Computed values

GeSb$_{2}$Se$_{4}$ (#166), (0001) biaxial strain, ε = +0.75% / PBE (remark: doubtful) / density of states within about 0.2 eV of the Fermi level 0.330 states/eV per atom
TiSn2S5Se (P3m1), +2.25% uniaxial strain along [0001], other dimensions held / HSEsol (remark: doubtful: the step to a band edge, which was taken from another method's bands, may not hold here) / calculated smallest direct gap 0.885 eV
SnPt$_{2}$S$_{2}$Te$_{3}$Se, two-dimensional (2D) nanosheet, uniaxial Δa/a$_{0}$ = +2.4% at fixed transverse dimensions, with a the shortest lattice vector / PBEsol / mean electron effective mass 1.02 m_e
Zn$_{3}$SeTe$_{2}$ (#156) / Stillinger-Weber (force field) / volume 26.5 Å³/atom
cubic strontium stannate / PBEsol / formation energy -2.31 eV/atom
anti-CdCl2-type cesium oxide (#166), (0001) biaxial strain, ε = +2.4% / r2SCAN+D3(BJ) / volume 33.3 Å³/atom; vs experiment: unstrained Cs2O (R-3m): volume = 33.10 Å³/atom (diffraction)
InSbNi2O6 (R3), -2% biaxial strain in the (0001) plane / PBEsol / strain normal to the (0001) plane 2.337 %
Zn2SnGeN4 (Pc) / PBE+D3 / hole mass (harmonic mean over directions) 0.306 m_e